First-principles data

- NaCoPO4 (Pnma, no. 62): r²SCAN+rVV10 mean atomic volume 10.6 Å³/atom [experiment: NaCoPO4 (P21/c): volume 13.75 Å³/atom (150 K, diffraction)]
- Li2BaTe2 (I4/mmm): r2SCAN meta-GGA mean atomic volume 28.7 Å³/atom